Computed values

crystal & space group & system & theory & remark & result & measured \\
\hline
Al$_{2}$InMgSr & Imm2, no. 44 & neutral O at an interstitial site, 25 atoms per supercell & mBEEF & - & N(E) within ~0.4 eV of E$_{F}$ 0.261 states/eV per atom & - \\
In3Ga2P2As3 & Cm & neutral In-on-Ga antisite (next to 3 As and 1 P), 30-atom cell & DFT (r2SCAN) & - & theoretical largest gap near E$_{F}$ 0.685 eV; theoretical HOMO-LUMO energy gap ΔE$_{HL}$ 0.685 eV & - \\
ZrYAs & P4/nmm, no. 129 & substitutional Bi impurity at the As site, sublattice concentration 1/8 & r2SCAN+rVV10 & - & N(E) within ~0.4 eV of E$_{F}$ 0.721 states/eV per atom & - \\
B-Ta$_{2}$O$_{5}$ & - & - & DFT (r2SCAN) & - & V/N 12.0 A^3/atom & Ta2O5 (Pmmm): volume = 12.73 Å³/atom (diffraction) \\
ZnLa$_{2}$Ca & P4/mmm, no. 123 & - & DFT (r2SCAN) & - & unit-cell edge length a 3.872 angstrom; lattice parameter c 9.087 angstrom & - \\
HSbS$_{2}$ & P$\bar{1}$, no. 2 & neutral Sb-on-S antisite (next to 1 H), 32 atoms per supercell & r2SCAN+rVV10 & doubtful & net spin magnetization integrated over the cell 0.333 μB; maximum atom-resolved spin moment 0.074 μB & - \\
SnCdS$_{2}$ & P4/mmm, no. 123 & neutral native Cd interstitial, 32-atom host supercell, chemical potentials taken from the elemental phases & BEEF-vdW & doubtful: it includes the strain energy of another functional's geometry & ΔE$_{f}$ 3.04 eV & - \\
Al$_{3}$In$_{2}$P$_{3}$As$_{2}$ & Imm2, no. 44 & - & DFT (r2SCAN) & - & V/N 23.4 A^3/atom & - \\
AsSeCl & C2/m & sheet, 3 layers & r2SCAN+D3(BJ) & - & valence band maximum below the vacuum level 6.14 eV & - \\
ZnLa$_{2}$N$_{2}$ & I4/mmm, no. 139 & substitutional Ga impurity at the Zn site, sublattice concentration 1/5 & DFT (r2SCAN) & - & substitutional energy -0.56 eV & - \\
Sc$_{2}$Sb$_{2}$SeS & P4mm, no. 99 & - & DFT-PBEsol & - & theoretical band gap 0.00 eV & - \\
Al$_{2}$SiTe & I$\bar{4}$2d, no. 122 & - & DFT (r2SCAN) & - & V/N 26.4 A^3/atom & - \\
BiAsSe & Pnma, no. 62 & substitutional Te impurity at the As site, sublattice concentration 1/8 & HSEsol & - & N(E) within ~0.4 eV of E$_{F}$ 0.165 states/eV per atom & - \\
AlTi$_{2}$BaO$_{6}$ & Cm, no. 8 & neutral vacancy on the Ti sublattice (6-fold site), 30 atoms per supercell & r2SCAN+rVV10 & doubtful: the cell, or its vacuum, may be too small for this result & theoretical largest gap near E$_{F}$ 1.414 eV; theoretical HOMO-LUMO energy gap ΔE$_{HL}$ 1.414 eV & - \\
In5GaSb6 & C2 & (100) surface, 13.7 Å film & DFT-PBEsol & - & valence band maximum below the vacuum level 4.52 eV & - \\
La2Si2O7 & C2/m & - & DFT (r2SCAN) & - & theoretical direct band gap 5.153 eV & - \\